DFT results

Compound, Space group, System, Method, Remark, Result, observed
CsYCdBr6, P312, -, PBE0-1/3, -, single-crystal elastic constant C33 11.73 GPa; single-crystal elastic constant C44 4.38 GPa; Poisson's ratio (Hill) 0.328; polycrystalline P-wave velocity 2.225 km s⁻¹; shear sound speed (polycrystalline) 1.125 km s⁻¹; Debye temperature from elastic wave velocities 108.6 K, -
VMo, Cmm2, cell parameters taken from NbMo, PBEsol, -, density of states within about 0.2 eV of the Fermi energy 1.101 states/eV per atom; directionally averaged bare plasma frequency 5.954 eV; direction-averaged ρλ 7.191 10⁻¹⁶ Ω m², -
CsTaF3, Pm-3m, on the lattice of CsVF3, PBEsol+D3(BJ)-ATM, "doubtful: a missing or small moment may come from starting with too little spin, or none", calculated E_g 0.00 eV, -
TiSi2-type RuAl2, -, -, PBEsol, without LO-TO splitting, highest-frequency Γ mode without LO–TO splitting 470 cm^-1, -
RuRh3, P6_3/mmc, -, PBEsol, -, density of states within about 0.2 eV of the Fermi energy 1.372 states/eV per atom, -
MgCuTeF, P4/nmm, -, HSE06, -, formation energy -1.48 eV atom⁻¹, -
AgAl3As2Te2, P-4m2, -, PET-OMAD-S (machine-learned potential), -, isotropic shear modulus μ (Hill approximation) 22.84 GPa; isotropic Young's modulus in the Voigt–Reuss–Hill (VRH) scheme 60.43 GPa; single-crystal elastic constant C11 93.94 GPa; single-crystal elastic constant C12 29.87 GPa; single-crystal elastic constant C13 45.79 GPa; single-crystal elastic constant C33 81.30 GPa, -
CsRbThSrS4, P2/m, -, mBEEF, -, electron band mass 0.81 m_e, -
Cs2MgPbSe4, I-42m, -, HSE06, -, formation energy -0.98 eV atom⁻¹, -
In4N3Sb, Pm, -, HSE06, -, formation energy 0.30 eV atom⁻¹, -
Cs2LiAlH6, P-3m1, -, WC, -, electron band mass 0.43 m_e, -
CsYZnSe3, Cmcm, -, PBEsol, without LO-TO splitting, highest-frequency Γ mode without LO–TO splitting 236 cm^-1, -
Co4CuAgAl2, Cmmm, +3% (001) biaxial strain, PBEsol, -, density of states within about 0.2 eV of the Fermi energy 1.260 states/eV per atom; spin polarization near the Fermi level -74.65 %; maximum local spin moment 1.159 μ_B; ΔE vs. the undeformed cell 14.63 meV per atom; mean biaxial stress (tension positive) 6.430 GPa, -
cubic CsCdCl3, Pm-3m, -, PBEsol, -, a 5.208 Å; volumetric mass density 4.133 g/cm³; avg. NN distance r_NN 2.820 Å, "a = 5.2 Å (diffraction); CsCdCl3 (P63/mmc): density = 3.96 g/cm³ (single crystal, measured density)"
Cu2HgPbS4, I-42m, +2% (001) biaxial strain, PBEsol, -, atomic volume 21.9 A^3/atom, -
Cs2NaInF6, Fm-3m, -, SevenNet-l3i5 (machine-learned potential), without LO-TO splitting, highest-frequency Γ mode without LO–TO splitting 449 cm^-1, -
ScTiV2P2, I4mm, cell parameters taken from ScZrV2P2, r2SCAN+SOC, -, density of states within about 0.2 eV of the Fermi energy 0.402 states/eV per atom, -
ilmenite CdSnO3, R-3, -, LDA, -, atomic volume 12.8 A^3/atom, -
Sr3Sc2O6, I4/mmm, -2.4% (001) biaxial strain, r2SCAN, -, out-of-plane strain normal to (001) 1.791 %, -
Zr3MoRu2, P4/mmm, -, RPA@r2SCAN, -, formation energy -0.44 eV atom⁻¹, -
MgZrIrAl, F-43m, -, LDA, -, atomic volume 16.0 A^3/atom, -
In6WO12, R-3, -1.5% biaxial strain in the (0001) plane, r2SCAN, -, total (electronic + ionic) dielectric constant 31.8, -
MgHfZnGa, Pmmm, cell parameters taken from MgTiZnGa, PBEsol, -, lowest zone-center optical phonon frequency (negative if imaginary) 133.8 cm^-1, -
LaLuFe2O6, R32, -, LAK, -, maximum local spin moment 4.193 μ_B, -